NaFeAs (P4/nmm): theory against experiment

Highest zone-center phonon (calculated without LO-TO splitting): calculated: PBEsol 313.4 cm⁻¹; r2SCAN 257 cm⁻¹; PET-OMAD-S (machine-learned potential) 304.4 cm⁻¹; PET-OMat-S (machine-learned potential) 276.3 cm⁻¹ | lab: 281 cm⁻¹ (single crystal, polarised Raman scattering)
Lattice constant a: calculated: PBEsol 3.867 Å; PBE 3.954 Å | lab: 3.949 Å (tetragonal, powder, diffraction); 3.945 Å (tetragonal, above structural transition at 52 K)